Computed values

Formula, Symmetry, Case, Theory, Remark, Highest optical phonon frequency at Γ [cm⁻¹], measured
trigonal AlBaGeH, P3m1, uniaxially strained by -2.25% along [0001], DFT (PBEsol), without LO-TO splitting, 1247, "unstrained AlBaGeH (P3m1): highest zone-centre phonon = 1250 cm⁻¹ (powder, infrared and inelastic neutron scattering)"
PbSi5N8, Pm, -, PET-MAD-S 1.6 (machine-learned potential), without LO-TO splitting, 1021, -
rhombohedral GePb₂Sn₂, R3m, -, MACE-MPA-0 (machine-learned potential), without LO-TO splitting, 167, -
CdI2-type I₂Mg, -, -, PBE+D3(BJ), without LO-TO splitting, 267, -
L12 Au₃Pd, -, uniaxially strained by +1.5% along [001], DFT (PBEsol), without LO-TO splitting, 174, -
anatase-type SnO2, I41/amd, "+2.4% biaxial strain in the (001) plane, other dimensions held", r2SCAN meta-GGA, without LO-TO splitting, 676, "unstrained SnO2 (rutile, P42/mnm): highest zone-centre phonon = 779.2 cm⁻¹ (powder, Raman)"
half-Heusler PtSbY, -, biaxially strained by -1% in the (001) plane, PET-OMat-S (machine-learned potential), without LO-TO splitting, 182, -
tetragonal AlB₂N₄Sc, P4̄2m, -, DFT (PBEsol), without LO-TO splitting, 865, -
CuPt-ordered AlAs₂Ga, -, "+1.5% uniaxial deformation along [0001], cell otherwise fixed", PET-OMat-S+D3(BJ) (machine-learned potential), without LO-TO splitting, 354, -
tetragonal Ti-Co-Cu compound Ti₂CoCu, P4/mmm, -, PET-OMat-S (machine-learned potential), without LO-TO splitting, 265, -
Mg6SSe3Te2, P3m1, -, PET-OMat-S+D3(BJ) (machine-learned potential), without LO-TO splitting, 381, -
tetragonal vanadium aluminum nitride (VAlN), P4/nmm, -, PET-MAD-S 1.6 (machine-learned potential), without LO-TO splitting, 576, -
B2 DyMg, -, -, MACE-MPA-0 (machine-learned potential), without LO-TO splitting, 204, -
tetragonal CN₄Ta₂Zr₃, I4/mmm, -, PET-MAD-S 1.6 (machine-learned potential), without LO-TO splitting, 573, -
cubic silver indium germanide (Ag₂InGe), Fm3̄m, -, DFT (PBEsol), without LO-TO splitting, 116, -
tetragonal Ru-Co-Al compound RuCoAl₂, P4/mmm, -, SevenNet-l3i5 (machine-learned potential), without LO-TO splitting, 347, -
rhombohedral Al₂NP, R3m, -, DFT-LDA, without LO-TO splitting, 651, -
trigonal CGePb₂, P3m1, -, PET-MAD-S 1.6 (machine-learned potential), without LO-TO splitting, 447, -
4H-SiC, P63mc, +1.5% biaxial strain in the (0001) plane, DFT (PBEsol), without LO-TO splitting, 892, "unstrained SiC (3-layer polytype, F-43m): highest zone-centre phonon = 795 cm⁻¹ (Raman)"
H₂MnO₂, -, "sheet, +2% in-plane biaxial strain", DFT (PBEsol), without LO-TO splitting, 3734, -
trigonal thallium vanadium tin fluoride (Tl₄VSnF₁₂), P3̄m1, -, MACE-MPA-0 (machine-learned potential), without LO-TO splitting, 569, -
MgZnPI, P3m1, +1.6% biaxial strain in the (0001) plane, r2SCAN meta-GGA, without LO-TO splitting, 370, -
BeCrN2, P63/mmc, -, MACE-MPA-0 (machine-learned potential), without LO-TO splitting, 716, -
TiCl4, P2/c, -, PBE+D3(BJ), without LO-TO splitting, 442, -